DFT results

At the DFT-r2SCAN level, C<sub>2</sub>HfNb (space group P4/mmm) (1/1 superlattice) shows a bulk modulus B of 278 GPa. According to DFT-PBEsol, chalcopyrite CuInTe<sub>2</sub> (P = 1.5 GPa) has a bulk modulus B of 58 GPa. In experiments on CuInTe2 (I-42d) at ambient pressure, the bulk modulus is 45.4 GPa.